Calculated properties

r2SCAN0 predicts that zinc blende AgI has a formation energy of -0.46 eV per atom. Measurements on it find a formation enthalpy of -14.91 kcal/mol, or -0.3233 eV/atom (zinc blende (γ)).

BEEF-vdW predicts that monoclinic CsSbS2 [P21/c, monoclinic] has a volume of 36.5 Å³ per atom. In the lab, it shows a volume of 32.64 Å³/atom (diffraction).

RPBE predicts that BaSm2CuO5 [Pnma] (remark: in its own antiferromagnetic order; 4f moments left out) has a magnetic moment of 0.00 μB per atom.

HSEsol gives ZrAu2 [I4/mmm] a volume of 18.2 Å³ per atom.

DFT-LDA gives rhombohedral B4C a volume of 7.2 Å³ per atom.

optB88-vdW predicts that LaNiO2 [P4/mmm] has an elastic constant C33 of 248 GPa, an elastic constant C44 of 43.6 GPa and an elastic constant C66 of 79.4 GPa.

r2SCAN meta-GGA predicts that rock salt EuSe has an elastic constant C33 of 121 GPa, an elastic constant C44 of 24.3 GPa and an elastic constant C66 of 24.3 GPa. Measurements on it find a C44 of 22.8 GPa (NaCl type, single crystal).

r2SCANh predicts that MgBr2 [P-3m1] has a formation energy of -1.75 eV per atom. Measurements on MgBr2 (P-3m1) find a formation enthalpy of -524.2 kJ/mol (powder, 298 K, solution calorimetry).

MS2 predicts that AlB2-type HoB2 has a volume of 11.6 Å³ per atom. Measurements on it find a volume of 11.85 Å³/atom (diffraction).

revPBE gives alpha-Sr3(PO4)2 [R-3m] a volume of 13.7 Å³ per atom. As measured, it has a volume of 12.69 Å³/atom (diffraction).

GGA-PBEsol gives spinel CdCr2O4 [Fd-3m] (remark: in its own antiferromagnetic order) a magnetic moment of 0.00 μB per atom.

rVV10 gives covellite CuS [P63/mmc, hexagonal] (remark: without LO-TO splitting) a highest zone-center phonon of 414 cm⁻¹. In experiments on CuS (hexagonal, P63/mmc), the highest zone-centre phonon is 474 cm⁻¹ (film, Raman spectroscopy).

HSE06 hybrid DFT predicts that Cs2NaBiCl6 [Fm-3m] (on the r2SCAN+rVV10 structure) has a calculated least direct gap of 4.87 eV.

optB86b-vdW gives hexagonal Lu5In3 [P63/mcm, hexagonal] a lattice constant a of 8.791 Å and a lattice constant c of 6.297 Å.

LC-ωPBE predicts that zinc blende AlP (on the r2SCAN structure) has a calculated least direct gap of 9.01 eV. In experiments on it, the smallest direct gap is 3.63 eV (zincblende, 4 K, optical).

HSE06+D3 gives triclinic K2Mn(SO4)2·2H2O [P-1, triclinic] (remark: D3 may have made this false) a lattice constant a of 6.490 Å, a lattice constant b of 7.289 Å, a lattice constant c of 10.640 Å, a cell angle α of 72.69 degrees, a cell angle β of 74.25 degrees and a cell angle γ of 69.59 degrees.

vdW-DF3-opt2 gives monoclinic Li2WO3(TeO3) [P21/c, monoclinic] a lattice constant a of 5.370 Å, a lattice constant b of 12.964 Å, a lattice constant c of 8.493 Å and a cell angle β of 125.23 degrees.

r2SCANh gives SiB6 [Pm-3m] a calculated band gap of 0.51 eV. Experiment gives SiB6 (Pnnm) a band gap of 0.5 eV (approximate).

an optimally tuned hybrid with spin-orbit coupling gives β-Ga2Se3 [Cc, monoclinic] (on the r2SCAN structure) a calculated least direct gap of 2.49 eV. When it is measured, the band gap is 1.98 eV (β, 300 K, electrical).

HSEsol gives half-Heusler HfCoSb [F-43m, cubic] a volume of 17.6 Å³ per atom.

MS2 predicts that orthorhombic Ga2SnGeS6 [Fdd2, orthorhombic] has a formation energy of -0.56 eV per atom.

GGA-PBE predicts that Ba2YGaTe5 [Cmc21] has a formation energy of -1.32 eV per atom.

DFT-LDA gives tetragonal YNi2B2C [I4/mmm, tetragonal] a formation energy of -0.58 eV per atom.

HSE06 with spin-orbit coupling predicts that monoclinic Li2In2SiSe6 [Cc, monoclinic] (on the r2SCAN+rVV10 structure) has a calculated band gap of 2.40 eV. Experimentally, it has a band gap of 2.54 eV (powder).

r2SCAN+D3 predicts that zinc blende GaSb [F-43m, cubic] has a highest phonon at Γ with LO-TO splitting of 236 cm⁻¹ and a LO phonon at Γ of 236 cm⁻¹. Experiment gives it a zone-centre LO phonon of 7.3 THz.

AM05 gives FeB-type MnB a volume of 8.0 Å³ per atom. Experimentally, MnB (Pnma) has a volume of 8.59 Å³/atom (300 K, diffraction).

PBE+D3 gives orthorhombic PbHfO3 [Pbam, orthorhombic] a bulk modulus of 129 GPa. In experiments on it, the bulk modulus is 142 GPa (orthorhombic perovskite).

r2SCAN with spin-orbit coupling predicts that KAg2SbS3 [P-1] (on the r2SCAN structure) has a calculated band gap of 1.98 eV.

PET-MAD (a learned potential that was trained on r2SCAN), at its own relaxed structure and not DFT's gives α-Nb2C [Pnma, orthorhombic] a volume of 14.1 Å³ per atom.

OFR2 gives zinc blende HgTe (remark: without LO-TO splitting) a highest zone-center phonon of 106 cm⁻¹. As measured, HgTe (zinc blende, F-43m) has a highest zone-centre phonon of 116 cm⁻¹ (film, 1.5 K, resonant Raman scattering).

G0W0@r2SCAN predicts that Tl3VS4 [I-43m] (on the r2SCAN+rVV10 structure) has a calculated band gap of 2.91 eV. Measurements on it find a band gap of 1.8 eV.

vdW-DF3-opt2 gives chalcopyrite CuAlS2 an elastic constant C33 of 117 GPa, an elastic constant C44 of 48.1 GPa and an elastic constant C66 of 47.4 GPa.